| formula | symmetry | system | theory | result | lab value |
|---|---|---|---|---|---|
| TaO2I | Cmcm | - | optB86b-vdW | heat of formation -2.25 eV per atom | - |
| LaAu$_{2}$In$_{2}$ | No. 139 | - | PBEsol | net magnetic moment μ 0.00 Bohr magnetons per atom | - |
| Cd6Ti6O17(TeO3) | P1 | - | at 0 K, r2SCAN | largest clamped electro-optic coefficient 5.18 pm/V; clamped n³r/ε in the optimal direction (ε parallel to the applied field) 2.86 pm/V; max. n³r^S 65.8 pm/V | - |
| VNiSb | No. 194 | - | r²SCAN | spectrally averaged (700–1350 nm) volume-normalised absorption of a small nanosphere in water 5.8 μm² per μm³; spectrally averaged (400–700 nm) volume-normalised absorption of a small nanosphere in water 14.7 μm² per μm³ | - |
| TlLaSe$_{4}$ | No. 85 | gap: HSE06, wavelength: 589, thickness: 500 | r²SCAN | calculated Kane energy at the minimum direct band gap 0.45 eV | - |
| LiNbTeO$_{6}$ | No. 149 | - | r2SCAN, of the electrons alone | real part of the refractive index 2.001; optical anisotropy Δn 0.454 | - |
| Y$_{2}$P | No. 166 | - | r²SCAN | net magnetic moment μ 0.00 Bohr magnetons per atom | - |
| Li$_{3}$TiS$_{3}$I | No. 6 | - | r2SCAN+rVV10 | mean atomic volume 19.2 A^3/atom | - |
| SiO$_{2}$ | No. 140 | - | r2SCAN+D3 | heat of formation -2.60 eV per atom | SiO2 (P3221): formation enthalpy -910.6 kJ/mol (298.15 K, CODATA key value) |
| BaAl2O(BO3)2 | R32 | - | PBEsol | D$_{calc}$ 3.03 g/cm3 | - |
| anti-CdCl2-type Cs$_{2}$O | No. 166 | - | HSE06 | calculated min. direct gap 2.93 eV | smallest direct gap 2.2 eV (powder, 4.2 K, optical absorption) |
| CaYNiH$_{5}$ | No. 11 | - | r²SCAN | heat of formation -0.62 eV per atom | - |
| TiRuP | No. 189 | - | r²SCAN | D$_{calc}$ 7.29 g/cm3; E$_{compound}$ − E$_{competing}$ phases 12 meV atom⁻¹; E$_{coh}$ 5.89 eV per atom; density of states at the Fermi level 0.90 per eV per atom | - |
| LaNiPbH$_{2}$ | No. 194 | - | r²SCAN | net magnetic moment μ 0.00 Bohr magnetons per atom | - |
| Ba$_{2}$PbTiO$_{6}$ | No. 225 | temperature: 300 | Boltzmann equation in PET-MAD, on a structure that the potential relaxed and DFT didn't | mean LTC at 300 K (phonon Boltzmann equation, machine-learned force field) 4.21 W/(m K); highest principal lattice thermal conductivity at 300 K from the Peierls–Boltzmann equation with a machine-learned force field 4.21 W/(m K); Boltzmann-transport lattice thermal conductivity κ$_{l}$ along the poorest-conducting direction at 300 K from a machine-learned force field 4.21 W/(m K); κ$_{L}$,max/κ$_{L}$,min at 300 K (MLIP, BTE) 1.00; MLIP-BTE average κ$_{lat}$ at 300 K with no isotope scattering 4.22 W/(m K); average phonon linewidth-to-frequency ratio at 300 K from the Boltzmann transport equation with a machine-learned interatomic potential 4.1 % | - |
| ZrGa$_{2}$Al | No. 139 | - | r²SCAN | heat of formation -0.56 eV per atom | - |
| AlSBr | Pca21 | - | r2SCAN+rVV10 | maximum zone-center phonon frequency without the nonanalytic correction 472 cm^-1; frequency of the most intense Raman mode in the 120–400 cm⁻¹ range 203 cm^-1; Raman scattering efficiency of the strongest peak in the 120–400 cm⁻¹ range 267.8 10⁻⁹ per cm and steradian; differential Raman cross-section per unit volume summed over all non-LO lines between 120 and 400 cm⁻¹ 385.0 10⁻⁹ per cm and steradian; area of the dominant Raman band in the 120–400 cm⁻¹ window normalised to the whole-spectrum area 33 % | - |
| SrCaSi | No. 62 | - | r²SCAN | static relative permittivity 24.6 | - |
| CuInSn2P4 | I-4 | temperature: 300 | Boltzmann equation in r2SCAN | κ$_{l}$,avg at T = 300 K (r²SCAN) 32.3 W/(m K) | - |
| Ti3C2O | P63/mmc | - | PBEsol with the coupling to phonons | γ 5.10 mJ/(mol K²) | - |
| Hf$_{2}$SnN MAX phase | No. 194 | - | linear response in PBEsol | λ$_{ep}$ 0.43 | - |
| ReIrSi$_{2}$ | No. 4 | - | a learned potential, quasi-harmonic to first order, on a structure that the potential relaxed and DFT didn't | MLIP-predicted CLTE at T = 300 K, averaged over the three axes 4.6 ppm/K; mean linear thermal expansion coefficient from 300 to 1000 K predicted by a machine-learning potential 5.0 ppm/K; thermodynamic Grüneisen parameter at 300 K computed with a machine-learned interatomic potential 1.12; thermal pressure coefficient at 300 K from a machine-learning potential 2.99 MPa/K | - |
| Rb$_{2}$H(OH) | No. 8 | - | an optimally tuned hybrid (PBE-based) | short-range HFX fraction α$_{SR}$ (tuned) 41.9 %; quadratic spread of the Wannier function used to tune the functional 2.26 Å² | - |
| KLiHfTe3 | Cmcm | - | r²SCAN | heat of formation -1.14 eV per atom | - |